DFT results

DFT (PBEsol) gives HfSnWGeO8 (space group Imm2, No. 44) a calculated band gap of 0.00 eV. r2SCAN meta-GGA predicts that the (100) ordered In0.8Ga0.2Te surface (space group C2/m, No. 12) (12.4-Å-thick slab) (remark: doubtful: it includes the strain energy of another functional's geometry) has a surface energy of 0.29 J/m². optB88-vdW predicts that a nanosheet of SnPt2S6 (space group P-31m, No. 162) (1-layer) has an electron affinity of 4.72 eV. HSE06@PBE gives a sheet of skippenite (Bi2Se2Te) (space group R-3m) (3 layers) a calculated smallest direct gap of 1.063 eV. In experiments on bulk Bi2Se2Te (alloy, R-3m), the band gap is 0.25 eV (ARPES at 10-80 K). revPBE gives the (11-20) CdHgSSe surface (space group P3m1, No. 156) (6.3-Å-thick slab) an ionization potential of 5.61 eV. DFT (PBEsol) predicts that a neutral Ir interstitial in hcp Ir (space group P63/mmc) (36-atom cell) has a largest shift of a host atom of 1.103 Å. DFT-LDA predicts that 2H-NbS2 (space group P63/mmc) (remark: doubtful: it includes the strain energy of another functional's geometry) has a formation energy of -1.22 eV per atom. Experimentally, NbS2 (phase not stated) has a formation enthalpy of -1.23 eV/atom (298.15 K). HSE06@PBE gives Ta2O5 (space group Pmmn, No. 59) a calculated band gap of 4.00 eV. As measured, Ta2O5 (phase not stated) has a band gap of 4.0 eV. DFT (PBE) gives a neutral Sn interstitial in Sn3Ge (space group P-4m2) (under -1.6% of biaxial strain in the (001) plane, 32-atom cell) a density of states within about 0.4 eV of the Fermi level of 0.240 states/eV per atom. DFT (PBEsol) gives Fe substituting for Ni in PtNiSi2 (space group Pmn21) (25% Fe) a density of states within about 0.4 eV of the Fermi level of 0.305 states/eV per atom. DFT (PBE) gives C substituting for N (site 2 of 3) in B2NP (space group Cm) (1 in 6) a substitution energy of 1.08 eV. r2SCAN meta-GGA gives the (11-20) AlBN2 surface (space group R3m, No. 160) (5.7-Å-thick slab) an ionization potential of 5.50 eV.